Computed values

Task: estimate the PET-MAD-S 1.6 (machine-learned potential) result for rhombohedral Nb$_6$TaP$_7$ in R$\bar{3}$m (remark: without LO-TO splitting).
Answer: top optical phonon 426 cm-1

Task: estimate the DFT-PBE result for trirutile magnesium antimonate (+3% isotropic strain within the (001) plane) (remark: without LO-TO splitting).
Answer: top optical phonon 697 cm-1

Measurements on unstrained GaSb (zinc blende, F-43m) find a highest zone-centre phonon of 225.6 cm⁻¹ (Raman scattering).
Q: What does DFT-PBEsol give for tetragonal gallium(III) antimonide in I$\bar{4}$m2 (uniaxially strained by -1.5% along [110]) (remark: without LO-TO splitting)?
A: The top optical phonon is 154 cm-1.

Q: What does DFT (r2SCAN) give for fluorite-type cobalt disilicide in Fm$\bar{3}$m (-1% isotropic strain within the (001) plane) (remark: without LO-TO splitting)?
A: The top optical phonon is 356 cm-1.

Task: estimate the MACE-MPA-0 (machine-learned potential) result for trigonal Al$_6$NP$_2$As$_3$ in P3m1 (remark: without LO-TO splitting).
Answer: top optical phonon 693 cm-1

Experiment gives unstrained NiS (R3m) a highest zone-centre phonon of 370 cm⁻¹ (Raman).
Task: estimate the DFT (LDA) result for alpha-nickel sulphide in P6$_3$/mmc (uniaxially strained by -1% along [1$\bar{1}$00]) (remark: without LO-TO splitting).
Answer: top optical phonon 309 cm-1

Q: What does DFT-PBE give for trigonal GaCaGeH in P3m1 (+2% isotropic strain within the (0001) plane) (remark: without LO-TO splitting)?
A: The top optical phonon is 1155 cm-1.

Task: estimate the DFT-PBE result for hexagonal WSiC$_2$ in P6$_3$mc (-1% isotropic strain within the (0001) plane) (remark: without LO-TO splitting).
Answer: top optical phonon 791 cm-1

Task: estimate the rVV10 result for RbKAl2H8 in Cmmm (remark: without LO-TO splitting).
Answer: top optical phonon 1788 cm-1

Q: What does DFT-PBEsol give for RbLaS₂ in R-3m, rhombohedral (+1.2% biaxial strain in the (10-10) plane) (remark: without LO-TO splitting)?
A: The top optical phonon is 235 cm-1.

Q: What does DFT-PBEsol give for rhombohedral magnesium tin nitride in R3m (+1% isotropic strain within the (11$\bar{2}$0) plane) (remark: without LO-TO splitting)?
A: The top optical phonon is 655 cm-1.

Q: What does MACE-MPA-0 (machine-learned potential) give for tetragonal In$_4$P$_2$AsSb in P$\bar{4}$m2 (+1.5% isotropic strain within the (001) plane) (remark: without LO-TO splitting)?
A: The top optical phonon is 289 cm-1.

Q: What does GFN1-xTB (tight binding) give for CuAu-ordered AlGaAs$_2$ (remark: without LO-TO splitting)?
A: The top optical phonon is 328 cm-1.

Measurements on RbI (Fm-3m) find a highest zone-centre phonon of 76 cm⁻¹ (film, far-infrared transmission).
Task: estimate the DFT-PBE result for CsCl-type rubidium iodide (under 1 GPa) (remark: without LO-TO splitting).
Answer: top optical phonon 65 cm-1

Experimentally, unstrained KNbO3 (cubic, Pm-3m) has a highest zone-centre phonon of 815 cm⁻¹ (1180 K, LO3 mode, IR reflectance).
Q: What does MACE-MPA-0 (machine-learned potential) give for KNbO3 in Pm-3m (+2% biaxial strain in the (001) plane) (remark: without LO-TO splitting)?
A: The top optical phonon is 447 cm-1.

Task: estimate the DFT-PBEsol result for trigonal CdMgSSe in P3m1 (+3.6% strain along the [11$\bar{2}$0] axis, no transverse cell relaxation) (remark: without LO-TO splitting).
Answer: top optical phonon 314 cm-1